formula, symmetry, case, method, remark, result, experiment
WNi3Zn2, P4/mmm, -, PBEsol, -, bulk modulus K 201 GPa, -
Ca₃Al₄Zn₂, P6̄2m, -, r²SCAN, -, basal-plane ρe-ph at 300 K 32.82 μΩ·cm; phonon contribution to the c-axis resistivity at 300 K 16.09 μΩ·cm; λep 0.269; electron MFP at 300 K 9.186 nm, -
InMoO₄F, C2/m, -3% uniaxial strain along [001], PET-OMat-S (machine-learned potential), -, V/N 17.7 Å³ per atom, -
Ag2In3, P-3m1, -, rev-vdW-DF2, -, lowest Γ-point phonon frequency excluding acoustic modes (imaginary reported as negative) 43.75 cm^-1, -
LaPt2Zn3, P6/mmm, -, HSE06, -, formation energy per atom -0.83 eV atom⁻¹, -
gamma-magnesium orthogermanate, -, +1.2% uniaxial strain along [001], PBEsol, without LO-TO splitting, maximum zone-center phonon frequency (no LO-TO splitting) 740 cm^-1, "unstrained Mg2GeO4 (Fd-3m): highest zone-centre phonon = 777 cm⁻¹ (powder, Raman)"
KNaZn2P2, P4mm, -, AM05, -, V/N 20.9 Å³ per atom, -
GePTe₃, R3̄, -1.5% biaxial strain in the (0001) plane, PET-OMAD-S+D3(BJ) (machine-learned potential), -, lowest Γ-point phonon frequency excluding acoustic modes (imaginary reported as negative) 29.01 cm^-1, -